{"formula": "BaSi2", "sg": "P4332", "case": "-1.2% biaxial strain in the (001) plane", "measured": "unstrained BaSi2 (P-3m1): volume = 25.20 Å³/atom (diffraction)", "xc": "r2SCAN", "volume [Å³ per atom]": 25.2}